DFT results

r2SCAN run on monoclinic Sr4BiSbBr2 (space group P2_1/m, monoclinic) finished: volume = 37.6 Å³ per atom
LDA run on hexagonal LaSH (space group P-6m2, hexagonal) finished: volume = 17.2 Å³ per atom
PBEsol run on trigonal InGaNSb (space group P3m1, trigonal) finished: volume = 19.8 Å³ per atom
PET-OMat-S (machine-learned potential) run on cubic TiCo (space group Pm-3m, cubic) finished: volume = 13.3 Å³ per atom
PBEsol run on tetragonal Mg3Sc4Al (space group P4/mmm, tetragonal) finished: volume = 21.6 Å³ per atom
HSE06 run on monoclinic Mg2Mn2S3Se (space group Cm, monoclinic), +2% uniaxial strain along [001] finished: volume = 23.5 Å³ per atom
optB88-vdW run on 2H-LiTaS2 (space group P63/mmc) finished: volume = 15.8 Å³ per atom
r2SCAN run on rhombohedral HgIn4As4S (space group R3m, rhombohedral) finished: volume = 28.1 Å³ per atom
PBEsol run on Ti2Cd3 (space group Fdd2) finished: volume = 18.7 Å³ per atom
r2SCAN run on orthorhombic Ga5NAs4 (space group Imm2, orthorhombic) finished: volume = 20.1 Å³ per atom
r2SCAN run on monoclinic AlInBi4Se8 (space group P2/m, monoclinic), -1% uniaxial strain along [100] finished: volume = 27.5 Å³ per atom
SevenNet-0 (machine-learned potential) run on rhombohedral Ge6SnSSe6 (space group R3m, rhombohedral) finished: volume = 25.3 Å³ per atom
PBEsol run on tetragonal Au15AgSn4 (space group P4/mmm, tetragonal) finished: volume = 18.2 Å³ per atom
r2SCAN run on hexagonal HfSi (space group P6_3/mmc, hexagonal) finished: volume = 23.7 Å³ per atom; vs experiment: HfSi (Pnma): volume = 16.97 Å³/atom (diffraction)
PBEsol run on Ti3Cu7 (space group C2/m) finished: volume = 12.9 Å³ per atom
PBEsol run on tetragonal Pd2CuSn (space group P4/mmm, tetragonal) finished: volume = 15.1 Å³ per atom
r²SCAN+D3(BJ) run on α-CF4, at 8 GPa (remark: doubtful: two programs disagree under rVV10) finished: volume = 9.2 Å³ per atom; vs experiment: CF4 (C2/c) at ambient pressure: volume = 13.32 Å³/atom (diffraction)
MACE-MPA-0 (machine-learned potential) run on BeCu4S5 (space group R3m), -0.5% biaxial strain in the (11-20) plane finished: volume = 17.2 Å³ per atom
PET-OMat-S (machine-learned potential) run on trigonal Nb4Ru2Mo3 (space group P-3m1, trigonal) finished: volume = 16.4 Å³ per atom
MACE-MPA-0 (machine-learned potential) run on hexagonal MoNbC2 (space group P-6m2, hexagonal), at 5 GPa (remark: doubtful: it relaxed to a cell whose proportions differ from the given one's by over 8%) finished: volume = 10.6 Å³ per atom
r2SCAN run on monoclinic RbNaZnTe2 (space group C2/c, monoclinic) finished: volume = 35.5 Å³ per atom
PET-OMAD-S (machine-learned potential) run on AlB2-type TiB2 (space group P6/mmm, hexagonal) finished: volume = 8.4 Å³ per atom; vs experiment: volume = 8.55 Å³/atom (diffraction)
rev-vdW-DF2 run on monoclinic Pt2S2SeTe (space group P2_1/m, monoclinic), at 1 GPa finished: volume = 20.2 Å³ per atom
HSE06 run on tetragonal SrAg2Te2 (space group I4/mmm, tetragonal) finished: volume = 28.0 Å³ per atom